1. B19 TiAu [Pmma]: SCAN+rVV10 density of electronic states g(E) within roughly 0.2 eV on either side of the Fermi level 0.753 states/eV per atom, Fermi velocity averaged over the Fermi surface 3.505 10⁵ m/s, spin polarization P close to the Fermi level 19.69 %, max. atomic spin moment m<sub>s</sub> 0.824 Bohr magnetons [experiment: ordered moment 0.15 μB (orthorhombic Pmma, for Ti, neutron diffraction)]
2. FeSb<sub>2</sub>(0 0 1) slab [Pnnm, #58], 7.8 Å thick layer: LDA (remark: doubtful: the average over energy may be far from the value at the Fermi level itself, and can even change the other way) density of electronic states g(E) within roughly 0.2 eV on either side of the Fermi level 0.948 states/eV per atom
3. Pd<sub>5</sub>AuAl<sub>6</sub>(0 0 1) slab [P2/m, #10], 6.5 Å thick layer: r²SCAN density of electronic states g(E) within roughly 0.2 eV on either side of the Fermi level 0.415 states/eV per atom
4. RhCu<sub>5</sub>Al<sub>6</sub>(0 1 0) slab [Cmmm, #65], 12.6 Å thick layer: HSE06 density of electronic states g(E) within roughly 0.2 eV on either side of the Fermi level 0.192 states/eV per atom
5. YNi<sub>2</sub>Zn<sub>4</sub>, slab model of the (100) surface, ~10 Å thick, indexed on the ordered crystal's axes, outermost Zn replaced by Hg: HSE06 (remark: doubtful) density of electronic states g(E) within roughly 0.2 eV on either side of the Fermi level 0.442 states/eV per atom
6. SrAg2GaS4 [I-42m], (100) surface, 10.1 Å film: HSE06 (remark: doubtful: the cells may differ in a second way, such as a distortion that only some of them made, so their differences needn't come from the stated change) density of electronic states g(E) within roughly 0.2 eV on either side of the Fermi level 0.331 states/eV per atom
7. La2AsSe [P4/mmm], (110) surface, 6.1 Å film: r2SCAN+SOC density of electronic states g(E) within roughly 0.2 eV on either side of the Fermi level 0.492 states/eV per atom
8. LaCuIn2, (001) film, about 11 Å thick (on the ordered crystal's own axes), with Ga for the outermost In: v2-sregTM density of electronic states g(E) within roughly 0.2 eV on either side of the Fermi level 0.706 states/eV per atom
9. Hf<sub>4</sub>MnFe<sub>3</sub>(1 1 0) slab [P4/mmm, #123], 11.0 Å thick layer: LDA density of electronic states g(E) within roughly 0.2 eV on either side of the Fermi level 0.873 states/eV per atom, spin polarization P close to the Fermi level -39.27 %, max. atomic spin moment m<sub>s</sub> 2.509 Bohr magnetons
10. TiAgCuAl [P4mm, #99]: PBEsol density of electronic states g(E) within roughly 0.2 eV on either side of the Fermi level 0.695 states/eV per atom, Fermi velocity averaged over the Fermi surface 3.616 10⁵ m/s
11. LaRhAl<sub>2</sub>(0 0 1) slab [Cmcm, #63], 10.9 Å thick layer: HSE06 density of electronic states g(E) within roughly 0.2 eV on either side of the Fermi level 0.458 states/eV per atom
12. Nb<sub>2</sub>CSSe [P3m1, #156], isolated sheet, layer count 1: TM density of electronic states g(E) within roughly 0.2 eV on either side of the Fermi level 0.239 states/eV per atom
13. SnGe3 [I-42d]: PBEsol density of electronic states g(E) within roughly 0.2 eV on either side of the Fermi level 0.029 states/eV per atom
14. FeZn2 [I4/mmm], (110) surface, 7.3 Å film: r²SCAN density of electronic states g(E) within roughly 0.2 eV on either side of the Fermi level 0.503 states/eV per atom, max. atomic spin moment m<sub>s</sub> 2.913 Bohr magnetons
15. GdPd2Si [Pnma], (100) surface, 7.3 Å film: PBEsol density of electronic states g(E) within roughly 0.2 eV on either side of the Fermi level 0.889 states/eV per atom, spin polarization P close to the Fermi level -17.80 %, max. atomic spin moment m<sub>s</sub> 7.021 Bohr magnetons
16. Mg3AuZn2 [P4/mmm]: HSE06 density of electronic states g(E) within roughly 0.2 eV on either side of the Fermi level 0.236 states/eV per atom
17. Y<sub>3</sub>PtIn<sub>5</sub>(10-10) slab [P-62m, #189], 6.4 Å thick layer: PBEsol (remark: doubtful) density of electronic states g(E) within roughly 0.2 eV on either side of the Fermi level 0.945 states/eV per atom
18. Ga<sub>8</sub>Al<sub>3</sub>(1 0 0) slab [C2/m, #12], 12.8 Å thick layer: PBEsol (remark: doubtful) density of electronic states g(E) within roughly 0.2 eV on either side of the Fermi level 0.362 states/eV per atom
19. VPd<sub>3</sub>Cu<sub>2</sub>(1 1 0) slab [P4/mmm, #123], 11.6 Å thick layer: r2SCAN+SOC density of electronic states g(E) within roughly 0.2 eV on either side of the Fermi level 0.782 states/eV per atom
20. Nb<sub>5</sub>Ge(0 1 0) slab [Cmmm, #65], 20.3 Å thick layer: vdW-DF density of electronic states g(E) within roughly 0.2 eV on either side of the Fermi level 1.011 states/eV per atom
21. LaNiCuSi<sub>2</sub>, slab model of the (100) surface, around 8 Å in thickness, indices relative to the ordered structure's axes: HISS+SOC density of electronic states g(E) within roughly 0.2 eV on either side of the Fermi level 0.405 states/eV per atom
22. HfNiGe [P6<sub>3</sub>mc, #186]: BEEF-vdW density of electronic states g(E) within roughly 0.2 eV on either side of the Fermi level 0.246 states/eV per atom
23. La<sub>4</sub>ZnAl<sub>2</sub> [R-3m, #166]: r²SCAN density of electronic states g(E) within roughly 0.2 eV on either side of the Fermi level 0.972 states/eV per atom
24. CrRh2Te4 [C2/m]: HSE06 density of electronic states g(E) within roughly 0.2 eV on either side of the Fermi level 0.221 states/eV per atom, spin polarization P close to the Fermi level 77.34 %, max. atomic spin moment m<sub>s</sub> 3.649 Bohr magnetons
25. PdZrAs2 [P4/nmm], (100) surface, 7.7 Å film: PBEsol density of electronic states g(E) within roughly 0.2 eV on either side of the Fermi level 0.690 states/eV per atom
26. Fe3PdNi6 [P21/m], (010) surface, 8.1 Å film: PBEsol density of electronic states g(E) within roughly 0.2 eV on either side of the Fermi level 1.021 states/eV per atom, spin polarization P close to the Fermi level -68.89 %, max. atomic spin moment m<sub>s</sub> 2.922 Bohr magnetons
27. Hf<sub>4</sub>ZrCo<sub>5</sub>(1 1 0) slab [P4/mmm, #123], 8.8 Å thick layer: PBEsol (remark: doubtful) density of electronic states g(E) within roughly 0.2 eV on either side of the Fermi level 0.736 states/eV per atom, max. atomic spin moment m<sub>s</sub> 0.000 Bohr magnetons
28. Ti3Ir2NiInAl2 [Amm2], (010) surface, 6.2 Å film: r²SCAN density of electronic states g(E) within roughly 0.2 eV on either side of the Fermi level 1.028 states/eV per atom
29. Ba<sub>4</sub>Sr<sub>3</sub>Ca<sub>2</sub>(1 0 0) slab [C2/m, #12], 9.0 Å thick layer: r²SCAN density of electronic states g(E) within roughly 0.2 eV on either side of the Fermi level 2.179 states/eV per atom
30. WReSe<sub>4</sub> [Pmmn, #59], isolated sheet, 2 layers thick: optB86b-vdW density of electronic states g(E) within roughly 0.2 eV on either side of the Fermi level 0.446 states/eV per atom
31. Y<sub>5</sub>Ir<sub>2</sub>(0 0 1) slab [C2/c, #15], 10.6 Å thick layer: v2-sregTM density of electronic states g(E) within roughly 0.2 eV on either side of the Fermi level 1.040 states/eV per atom
32. MgIrAgIn(1 1 0) slab [F-43m, #216], 9.1 Å thick layer: LDA density of electronic states g(E) within roughly 0.2 eV on either side of the Fermi level 0.395 states/eV per atom